Simulation summary

[r²SCAN] Pb4ZrTi3O12 in I4mm: magnetization M = 0.00 μB/atom
[r²SCAN] Ni₅Cr₃ in Cmmm: magnetization M = 0.56 μB/atom
[r2SCAN+rVV10] Ca4NCl5 in C2/m: magnetization M = 0.00 μB/atom
[PBEsol] SnGe₂Si in I4̄2d: magnetization M = 0.00 μB/atom
[r2SCAN+rVV10] AuAg₈ in I4/mmm: magnetization M = 0.00 μB/atom
[r2SCAN+rVV10] Cd₃PdRb in R3̄m: magnetization M = 0.00 μB/atom
[r²SCAN] cubic FeBaO₃ in Pm3̄m: magnetization M = 0.80 μB/atom [lab value: saturation moment per atom = 0.7 μB (cubic perovskite, powder, in a saturating field, magnetisation)]
[r²SCAN] Np₃Na₅O₁₂ in P6̄2m (remark: the magnetic order is undecided): magnetization M = 0.00 μB/atom
[r²SCAN] Th5GeS4 in Immm: magnetization M = 0.00 μB/atom
[HSE06+D3] wurtzite-derived Mg₂PN₃: magnetization M = 0.00 μB/atom
[r2SCANh] Ca7SnMo8O32 in I-4: magnetization M = 0.00 μB/atom
[r²SCAN] GaHf₂Sb₃ in P4̄m2: magnetization M = 0.00 μB/atom